Calculated properties

With DFT (PBEsol), we obtain for monoclinic Al1 As2 In5 P4 (Cm, monoclinic) an a-axis lattice constant of 21.62 angstrom, a lattice constant b of 4.155 angstrom, a c lattice constant of 7.191 angstrom, a ρ of 4.768 g/cc, an average nearest-neighbor distance of 2.503 angstrom and a conventional unit-cell parameter β of 109.4 degrees. Calculations on InGaSb2 (P3m1) (-3% biaxial strain in the (0001) plane, other dimensions held) with PET-OMat-S (machine-learned potential) (remark: without LO-TO splitting) yield a highest optical phonon frequency at Γ of 205 cm-1. Calculations on NaBr2F (P4/mmm) (at 1 GPa) with DFT-LDA yield a ΔV/V of -3.136 %. With PBE0@PBE, we obtain for vacancy-ordered double perovskite Cs$_{2}$TeI$_{6}$ (uniaxial strain ∥ [111]: +2%, transverse dimensions constant) a calculated E$_{g}$ (direct) of 2.838 eV. Calculations on alpha-GaN (biaxially strained by +1.5% in the (11-20) plane) with Tersoff (force field) (remark: without LO-TO splitting) yield a highest optical phonon frequency at Γ of 771 cm-1. Experiment gives unstrained GaN (P63mc) a highest zone-centre phonon of 692 cm⁻¹ (300 K, inelastic x-ray scattering). With HSE06 hybrid DFT, we obtain for Pb2SSe (R-3m) a calculated E$_{gap}$ of 0.7 eV. As measured, PbS0.5Se0.5 (alloy, Fm-3m) has a band gap of 0.33 eV (300 K). Calculations on ZnSiN2 (R3m) (-1.2% biaxial strain in the (0001) plane) with PBE0@PBE yield a calculated E$_{g}$ (direct) of 2.999 eV. Calculations on Si5Ge3Sn2 (R3m) (at 1 GPa) with DFT (PBEsol) yield a mean density of states in a window of roughly ±0.2 eV centred on E$_{F}$ of 0.198 states/eV per atom. With DFT (PBEsol), we obtain for SrAl2ZrO6 (I-42m) a calculated E$_{g}$ (direct) of 2.852 eV. With PET-OMat-S (machine-learned potential), we obtain for olivine LiMnPO$_{4}$ (+1.5% axial strain in the [001] direction) (remark: not the ground state) an E(ε) − E(0) of 1.057 meV/atom and a uniaxial stress (+ tensile, − compressive) of 2.007 GPa. With DFT-LDA, we obtain for Fe2Pt3 (R-3m) (-1.5% biaxial strain in the (0001) plane) a total magnetic moment per atom of 1.2 μ_B/atom. With DFT-LDA, we obtain for rhombohedral Al1 Ga2 In2 N5 (R3m, rhombohedral) (remark: doubtful) a directional harmonic mean hole mass ⟨1/m$_{h}$*⟩⁻¹ of 0.648 m0. Calculations on cubic Mo1 O12 Re3 (Im-3m, cubic) with DFT (PBEsol) yield an enthalpy of formation of -1.8 eV/atom. With DFT (PBEsol), we obtain for a two-dimensional structure of Se1 Te1 Zr1 (remark: doubtful) an E$_{vac}$ − E$_{VBM}$ of 5.5 eV. With PBEsol0, we obtain for CrVO4-type PVO$_{4}$ (-2.4% axial strain in the [100] direction) (remark: not the ground state) a maximum site-projected spin moment of 1.534 Bohr magnetons. As measured, unstrained PVO4 (Cmcm) has an ordered moment of 0.8 μB (for V, 2 K, neutron powder diffraction). Calculations on Ta2VC2Si (I4mm) (on the lattice of Ta2NbC2Si) with DFT (PBEsol) (remark: doubtful) yield a Drude plasma energy ħω_p along the c axis of 0.808 eV and an out-of-plane (c-axis) ρλ product of 185.1 10⁻¹⁶ Ω m². Calculations on orthorhombic Al6 As6 In1 P1 (Imm2, orthorhombic) (constrained to the GaAl$_{6}$PAs$_{6}$ lattice) with DFT (PBE) yield an electron band mass of 0.37 m0. With Tersoff (force field), we obtain for cubic Ge1 Si7 (P-43m, cubic) (remark: without LO-TO splitting) a highest optical phonon frequency at Γ of 527 cm-1. With r2SCAN+rVV10, we obtain for half-Heusler LiMgP (F-43m) a volume per atom of 18 Å³/atom. With HSE06 hybrid DFT, we obtain for InGa7PAs7 (Cm) a calculated E$_{gap}$ of 0.9 eV. With LAK, we obtain for orthorhombic Bi1 K1 O6 Ti2 (Amm2, orthorhombic) a directional harmonic mean hole mass ⟨1/m$_{h}$*⟩⁻¹ of 1.584 m0. With PBE+D3(BJ), we obtain for CsCl-type CaTl (Pm-3m) (+3.38% shear strain between [001] and [110]) (remark: without LO-TO splitting) a highest optical phonon frequency at Γ of 149 cm-1. Calculations on cubic O6 Sn1 Sr2 Ti1 (Fm-3m, cubic) (P = 5 GPa) with DFT (PBE) yield a volume per atom of 13 Å³/atom. Calculations on Ru11Co (Pmm2) with rVV10 yield a volume per atom of 14 Å³/atom.